When Pt₂PdSe₆ (platinum palladium selenide) (space group P-31m, #162) (P-31m order with 67% unlike pairs) is calculated with r2SCAN+D3(BJ), the lattice constant a is 6.487 Å, the lattice constant c is 5.022 Å, the density is 8.806 g/cm³ and the mean distance to the nearest neighbour is 2.513 Å.

When the Ru-Co-Ni compound Ru₆CoNi₃ (space group P4mm, #99) (-1.2% biaxial strain in the (001) plane) is calculated with GGA-PBEsol, the lattice constant a is 2.567 Å, the lattice constant c is 18.33 Å, the density is 11.57 g/cm³, the mean distance to the nearest neighbour is 2.555 Å, the shortest distance from Ni to its first shell of neighbours is 2.559 Å and the longest distance from Ni to its first shell of neighbours is 2.581 Å.

We ran HSE06+D3 on carbon tetrafluoride (space group Cmc2₁, #36) (at 3 GPa) and found that its lattice constant a is 6.918 Å, its lattice constant b is 7.342 Å, its lattice constant c is 4.344 Å, its density is 2.649 g/cm³, its mean distance to the nearest neighbour is 1.322 Å and its shortest distance from C to its first shell of neighbours is 1.320 Å.

In experiments on InVO4 (Cmcm), a = 5.758, b = 8.53, c = 6.587 Å (powder X-ray diffraction, on the paper's own axes). In experiments on unstrained InVO4 (phase not stated), the density is 4.61 g/cm³ (crystalline phase). When orthorhombic indium vanadate (+1% biaxial strain in the (001) plane) is calculated with HSE, the lattice constant a is 5.777 Å, the lattice constant b is 8.668 Å, the lattice constant c is 6.609 Å, the density is 4.611 g/cm³, the mean distance to the nearest neighbour is 1.770 Å and the shortest distance from In to its first shell of neighbours is 2.146 Å.

When Ti2Ta2Se7Te (space group Pm) (-1% biaxial strain in the (001) plane) is calculated with r2SCAN+D3(BJ), the lattice constant a is 6.066 Å, the lattice constant b is 3.492 Å, the lattice constant c is 12.65 Å, the density is 7.054 g/cm³, the mean distance to the nearest neighbour is 2.573 Å and the shortest distance from Ta to its first shell of neighbours is 2.586 Å.

We ran r²SCAN on InAl₇As₇P (space group Cm, #8) (+1.5% biaxial strain in the (100) plane) and found that its lattice constant a is 13.29 Å, its lattice constant b is 4.090 Å, its lattice constant c is 14.17 Å, its density is 3.763 g/cm³, its mean distance to the nearest neighbour is 2.459 Å and its shortest distance from P to its first shell of neighbours is 2.410 Å.

We ran r²SCAN on MgZnSSe (space group R3m) and found that its lattice constant a is 4.002 Å, its lattice constant c is 39.38 Å, its density is 3.662 g/cm³ and its mean distance to the nearest neighbour is 2.417 Å.

Measurements on C8H4N2 (P21/c) find a = 3.868, b = 7.08, c = 12.127 Å (single crystal, 293 K, single-crystal diffraction, on the paper's own axes). When C₈H₄N₂ (space group P2₁/c, #14) (at 1.5 GPa) is calculated with HSE06+D3, the lattice constant a is 3.717 Å, the lattice constant b is 6.965 Å, the lattice constant c is 11.36 Å, the density is 1.473 g/cm³, the mean distance to the nearest neighbour is 1.146 Å and the shortest distance from H to its first shell of neighbours is 1.079 Å.